Task: estimate the MACE-MPA-0 (machine-learned potential) result for trigonal Pb3Ge2Sn (P3m1, No. 156) (remark: doubtful: it relaxed to a cell whose proportions differ from the given one's by over 8%).
Answer: shear modulus (Hill average) 2.07 GPa, Young's modulus (Hill average) 6.07 GPa, elastic constant C11 35.21 GPa, elastic constant C12 24.63 GPa, elastic constant C13 28.63 GPa and elastic constant C33 30.82 GPa

Q: What does SevenNet-0 (machine-learned potential) give for rhombohedral Fe-Ru-Ni compound Fe2RuNi (R-3m, No. 166)?
A: The shear modulus (Hill average) is 42.38 GPa, the Young's modulus (Hill average) is 117.7 GPa, the elastic constant C11 is 273.1 GPa, the elastic constant C12 is 144.9 GPa, the elastic constant C13 is 80.87 GPa and the elastic constant C33 is 445.5 GPa.

Task: estimate the rVV10 result for rhombohedral GaAsP2Te6 (R3, No. 146).
Answer: shear modulus (Hill average) 10.70 GPa, Young's modulus (Hill average) 27.99 GPa, elastic constant C11 48.67 GPa, elastic constant C12 23.21 GPa and elastic constant C13 14.54 GPa

Task: estimate the EAM (force field) result for Pd.
Answer: shear modulus (Hill average) 49.38 GPa, Young's modulus (Hill average) 136.6 GPa, elastic constant C11 232.8 GPa, elastic constant C12 175.7 GPa, elastic constant C44 71.31 GPa and Poisson's ratio (Hill average) 0.383
When Pd (Fm-3m) is measured, the shear modulus is 44.1 GPa (polycrystal, 293 K), the Young's modulus is 112 GPa, the C11 is 227.1 GPa (single crystal, 300 K), the C12 is 176.04 GPa (single crystal, 300 K), the C44 is 71.73 GPa (single crystal, 300 K) and the Poisson's ratio is 0.39 (fcc, 298 K, annealed).

Task: estimate the SevenNet-l3i5 (machine-learned potential) result for monoclinic YSc2N3 (yttrium scandium nitride) (P21/m, No. 11).
Answer: shear modulus (Hill average) 120.9 GPa, Young's modulus (Hill average) 295.8 GPa, highest zone-centre vibration of the computed cell 614.3 cm⁻¹, energy relative to the P2/m order -18.62 meV/atom, Poisson's ratio (Hill average) 0.223 and longitudinal speed of sound in a polycrystal 8.385 km/s

Q: What does PET-OMat-S (machine-learned potential) give for monoclinic Al5Co2MnPtAu (Pm, No. 6)?
A: The shear modulus (Hill average) is 53.32 GPa, the Young's modulus (Hill average) is 141.9 GPa, the Poisson's ratio (Hill average) is 0.330, the longitudinal speed of sound in a polycrystal is 4.935 km/s, the transverse speed of sound in a polycrystal is 2.484 km/s and the elastic Debye temperature is 348.7 K.

Q: What does PET-OMAD-S (machine-learned potential) give for PbZnSeTe (R3m)?
A: The shear modulus (Hill average) is 20.22 GPa, the Young's modulus (Hill average) is 53.92 GPa, the elastic constant C11 is 76.44 GPa, the elastic constant C12 is 46.16 GPa, the elastic constant C13 is 37.54 GPa and the elastic constant C33 is 88.88 GPa.

Q: What does LDA give for orthorhombic SnSi2Ge3 (Imm2, No. 44)?
A: The shear modulus (Hill average) is 49.11 GPa and the Young's modulus (Hill average) is 120.6 GPa.

Task: estimate the PBE result for tetragonal In3GaAs2P2 (P-4m2, No. 115) (remark: doubtful).
Answer: shear modulus (Hill average) 26.39 GPa, Young's modulus (Hill average) 67.73 GPa, elastic constant C11 88.41 GPa, elastic constant C12 31.91 GPa, elastic constant C13 37.86 GPa and elastic constant C33 77.24 GPa

Task: estimate the PBE result for tetragonal HfZrO4 (hafnium zirconium oxide) (I-4m2, No. 119).
Answer: shear modulus (Hill average) 39.97 GPa, Young's modulus (Hill average) 111.7 GPa, elastic constant C11 331.1 GPa, elastic constant C12 103.2 GPa and elastic constant C13 139.0 GPa

Task: estimate the r2SCAN+D4 result for tetragonal In3Sb2As (I-4m2, No. 119) (remark: doubtful).
Answer: shear modulus (Hill average) 22.18 GPa, Young's modulus (Hill average) 57.76 GPa, elastic constant C11 81.45 GPa, elastic constant C12 27.32 GPa, elastic constant C13 37.91 GPa and elastic constant C33 68.80 GPa

Q: What does PBE give for cubic Al4PN3 (P-43m, No. 215)?
A: The shear modulus (Hill average) is 84.00 GPa, the Young's modulus (Hill average) is 212.2 GPa, the elastic constant C11 is 220.1 GPa, the elastic constant C12 is 113.8 GPa, the elastic constant C44 is 114.2 GPa and the Poisson's ratio (Hill average) is 0.263.